Simulation summary

Within WC, AlGaN₂ (112̄0) (space group R3m) (9.4 Å thick film) is found to have an electron affinity (EA) of 3.65 eV.
Mg₄PdZn (100) (space group C2/m) (20.1 Å thick film) was studied in PBEsol, where its density of electronic states g(E) within roughly 0.2 eV on either side of the Fermi level equals 0.334 states/eV per atom.
c-boron nitride was studied in r²SCAN, where its average volume per atom equals 5.9 Å³/atom. Experiment gives BN (F-43m) a volume of 5.91 Å³/atom (diffraction).
Cd₂Mg₂SeTe₃ (space group C2) was studied in PBEsol, where its electron effective mass equals 0.13 m_0.